Computed values

Q: What does DFT-PBE give for Co7 Si4 (P-6m2, #187) (in the ferromagnetic phase)?
A: The formation energy is -0.36 eV atom⁻¹.

Task: estimate the SevenNet-0+D3(BJ) (machine-learned potential) result for Ge1 K2 O4 Pb1 (C2, #5) (remark: without LO-TO splitting).
Answer: top zone-centre optical mode 666 cm-1

Task: estimate the EAM (force field) result for Ag1 Au1 Ni1 Pb1 (R-3m, #166) (5 GPa).
Answer: volume 17.8 Å³/atom

Task: estimate the MACE-MPA-0 (machine-learned potential) result for Sn2P (I41/amd) (remark: without LO-TO splitting).
Answer: top zone-centre optical mode 231 cm-1

As measured, unstrained Mn1 Na1 O2 (C2/m) has a volume of 10.70 Å³/atom (diffraction).
Q: What does PET-OMat-S (machine-learned potential) give for Mn1 Na1 O2 (P-1, #2) (-3.6% (001) biaxial strain)?
A: The volume is 10.7 Å³/atom.

Task: estimate the PET-OMat-S (machine-learned potential) result for Hf3 P2 S3 (P-62m, #189).
Answer: wavenumber of the lowest-lying optical phonon at the Brillouin zone centre (negative if imaginary) 64.33 cm-1

Q: What does r²SCAN+SOC give for CdHgSTe (P3m1) (+0.5% uniaxial strain along [0001])?
A: The total energy per atom referenced to zero strain is 0.138 meV atom⁻¹ and the applied uniaxial stress (σ > 0 for tension) is 0.304 GPa.

Task: estimate the rev-vdW-DF2 result for Ca3 Se1 Te2 (P-6m2, #187).
Answer: B_0 43 GPa

Q: What does HSE06@PBE give for ordered In0.5Ga0.5AlO3 (R3, #146)?
A: The calculated electronic band gap is 4.61 eV.

Task: estimate the MACE-MPA-0 (machine-learned potential) result for a 2D sheet of Bi5 Sb1 Te9 (-0.5% in-plane biaxial strain).
Answer: total energy per atom referenced to zero strain 0.356 meV atom⁻¹ and mean in-plane 2D stress (positive = tensile) -0.339 N/m

Task: estimate the SCAN result for a 2D sheet of S3 Se3 Sn2 Ti1 (uniaxial Δa/a_0 = +1% at fixed transverse dimensions, with a the shortest lattice vector) (remark: doubtful).
Answer: E_vac − E_CBM 6.07 eV

Q: What does DFT (r2SCAN) give for ordered Ba0.5Sr0.5TiO3 (P4/mmm, #123) (in the BaSrHf2O6 lattice) (remark: doubtful)?
A: The effective mass of electrons is 0.71 m_e.

Task: estimate the PET-MAD-S 1.6 (machine-learned potential) result for NaBiS2 (I41/amd) (+1% biaxial strain in the (001) plane).
Answer: volume 23.8 Å³/atom

Task: estimate the optB88-vdW result for Cd1 F1 P1 Pb1 (P4/nmm, #129) (remark: doubtful).
Answer: orientationally averaged effective hole mass (harmonic average) 0.662 m_e

Task: estimate the mBJ result for tetragonal SrTiO3 (remark: doubtful).
Answer: orientationally averaged effective hole mass (harmonic average) 1.578 m_e

Q: What does MS2 give for NiFe (R-3m)?
A: The formation energy is 0.05 eV atom⁻¹.